DFT results

At the PBEsol level, titanium chromium ruthenium carbide (TiCr2RuC2) (P6_3/mmc) shows a ρ_calc of 7.484 g/cm³, a nearest-neighbor distance averaged over all atoms of 2.079 Å, a cell length a of 2.831 Å, a cell parameter along the c axis of 17.71 Å and a ⟨dNN⟩ (Ru site, 12-fold coordination) of 2.728 Å.
According to PET-OMat-S (machine-learned potential), niobium tungsten carbide (NbW3C4) (Fmm2) has a ΔHf of -0.2 eV per atom.
At the AM05 level, GeTiO3 (P4mm) (at p = 8 GPa) (remark: doubtful) shows an effective mass of electrons of 0.96 m₀.
At the PBEsol level, lithium aluminum selenide (LiAlSe2) (I-42d) shows a hole effective mass mh* harmonically averaged over directions of 0.536 m₀, a GH of 16.92 GPa, a VRH Young's modulus of 44.42 GPa, an elastic constant C11 of 55.91 GPa and an elastic constant C12 of 26.01 GPa.
At the rVV10 level, C2H8BrN (C2/m) (keeping the C2H8IN lattice) (remark: doubtful) shows a hole effective mass mh* harmonically averaged over directions of 6.430 m₀.
At the BLYP level, cadmium telluride (CdTe) (P4_2/mnm) ([001]–[110] shear strain: +2.25%) shows an effective mass of electrons of 0.07 m₀. Experiment gives unstrained CdTe (F-43m) an electron mass of 0.1 m_e (298 K).
At the optB88-vdW level, the Pt-In compound PtIn4 (Im-3m) shows a bulk modulus K of 47 GPa.
According to LDA, uranium rhodium germanide (URh2Ge2) (I4/mmm) has a volume of 16 Å3/atom.
According to PBEsol, Ag2InGaO4 (P312) has a volume of 13 Å3/atom.
According to MS0, the Mg-Y-Rh-Ga compound MgYRh2Ga2 (P-3m1) has a volume of 17 Å3/atom.
According to r2SCAN-L, L12 Pt3V (+1% (001) biaxial strain) has a volume of 15 Å3/atom. Measurements on unstrained Pt3V (Pm-3m) find a volume of 14.59 Å³/atom (diffraction).
At the SevenNet-0 (machine-learned potential) level, the Ti-V-Ir compound TiVIr6 (P-6m2) (at p = 20 GPa) shows a volume of 14 Å3/atom.
At the PET-MAD-S 1.6 (machine-learned potential) level, W2Nb4Si3Ge (Imma) shows a bulk modulus K of 195 GPa.
According to PBEsol+DMFT, the Nb-W-Al compound NbW6Al (R-3m) has a max. long-lived d moment (PM state) of 0.006 μB, a maximum instantaneous local moment of a d shell of 1.686 μB and a quasiparticle mass enhancement of 1.003.
At the HSE06 level, perovskite KNiF3 (Pm-3m) (+1.5% biaxial strain in the (001) plane) shows a highest spin magnetic moment among all atomic sites of 1.765 μB. Measurements on unstrained KNiF3 (perovskite, Pm-3m) find an ordered moment of 1.9 μB (for Ni, neutron diffraction).
According to rVV10, C14H4S12 (P-1) has an effective mass of electrons of 2.46 m₀.